DFT results

Compound & Space group & Case & Functional & Remark & Result & measured \\
\hline
KCu₄P₃ & #166 & - & DFT-r2SCAN & without LO-TO splitting & ω_max(Γ) 339 cm-1 & - \\
LaIr₂In₂ & #139 & - & DFT-r2SCAN & - & formation enthalpy -0.39 eV atom⁻¹ & - \\
Ni₃Sn₄ & #12 & at p = 15 GPa & DFT-r2SCAN & - & longest Ni–neighbour distance in the first coordination sphere 2.648 Å; volume change -9.834 % & - \\
Pt₃Au₂ & #166 & - & EAM (force field) & - & mean atomic volume 16.7 Å3/atom & - \\
AgBC₄P₄ & #215 & - & DFT-r2SCAN & - & mean electronic dielectric constant ε_∞ 3.564; polarization-averaged long-wavelength refractive index 1.888; optical birefringence (extraordinary minus ordinary) 0.000 & - \\
CdSnF₆ & #225 & at p = 16 GPa & DFT-r2SCAN & - & min. optical phonon freq. at Γ (imag. as negative) -154.8 cm-1; mean electronic dielectric constant ε_∞ 2.030; polarization-averaged long-wavelength refractive index 1.425; optical birefringence (extraordinary minus ordinary) 0.000 & - \\
Sr4Se2BrCl3 & Cm & - & DFT-PBEsol & - & mean atomic volume 30.2 Å3/atom & - \\
AuCu & P-6m2 & - & vdW-DF2 & - & density of states within about 0.2 eV of the Fermi energy 0.309 states/eV per atom; average electron speed at the Fermi level 11.37 10⁵ m/s; isotropically averaged Drude plasma energy 7.930 eV; intraband plasma frequency ω_p (E ∥ ab) 7.923 eV; c-axis Drude plasma frequency 7.944 eV; direction-averaged ρλ 9.148 10⁻¹⁶ Ω m² & - \\
Sr₂Mn₂OTe₂F₂ & #139 & - & DFT-r2SCAN & - & min. optical phonon freq. at Γ (imag. as negative) 70.75 cm-1 & - \\
Ta₂V₃ & #69 & at p = 8 GPa & GAM & - & calculated band gap E_g 0.00 eV & - \\
CaPdCu₂ & #160 & - & DFT-r2SCAN & without LO-TO splitting & ω_max(Γ) 236 cm-1 & - \\
ScAl₂GaN₄ & #25 & lattice fixed to that of YAl₂GaN₄ & DFT-r2SCAN & - & static dielectric constant 10.6 & - \\
SrAuSb & P-6m2 & - & DFT-PBEsol & - & formation enthalpy -0.86 eV atom⁻¹ & - \\
MgPt₃In₂ & #164 & - & DFT (LDA) & - & density of states within about 0.2 eV of the Fermi energy 0.368 states/eV per atom & - \\
MgP2 & Pna21 & - & DFT-r2SCAN & - & hole effective mass (harmonic mean over directions) 0.850 mₑ; G_Hill 25.20 GPa; Hill-averaged Young's modulus 66.25 GPa; Hill-averaged Poisson ratio 0.315; longitudinal sound velocity v_l (polycrystalline) 6.697 km s⁻¹ & - \\
Sn6SiO8 & F-43m & +1.12% shear strain between [110] and [001] & DFT-PBEsol & doubtful: the cells may differ in a second way, such as a distortion that only some of them made, so their differences needn't come from the stated change & polarization-averaged long-wavelength refractive index 2.391 & - \\
NaYBi₂O₆ & #146 & - & DFT-HSE06 & - & calculated minimum vertical band gap 2.032 eV; hole effective mass (harmonic mean over directions) 1.142 mₑ & - \\
SrLa₂S₂F₄ & #139 & - & BLYP & - & mean atomic volume 19.1 Å3/atom & - \\
ScVO₄ & #63 & - & DFT-PBEsol & without LO-TO splitting & ω_max(Γ) 936 cm-1 & ScVO4 (I41/a): highest zone-centre phonon 826.1 cm⁻¹ (powder, Raman) \\
Sr2Cu2Al & Immm & - & optB86b-vdW & - & density of states within about 0.2 eV of the Fermi energy 0.618 states/eV per atom & - \\
ordered Ta₃Te₀.₅S₁.₅ & #38 & - & DFT-r2SCAN & doubtful: it includes the strain energy of another functional's geometry & alloy formation enthalpy from the I4/mmm parent compounds Ta₃Te₂ and Ta₃S₂ -8.263 meV atom⁻¹ & - \\
Sr2CuInO3Te & P4/nmm & - & DFT-r2SCAN & - & formation enthalpy -1.96 eV atom⁻¹ & - \\
YInGa₂N₄ & #82 & (001) biaxial strain, ε = -3.6% & DFT-r2SCAN & - & strain energy per atom 16.31 meV atom⁻¹; half-trace of the in-plane stress tensor (compression negative) -5.573 GPa & - \\
ZnPb₂Se₃ & #164 & - & DFT-PBEsol & without LO-TO splitting & ω_max(Γ) 160 cm-1 & - \\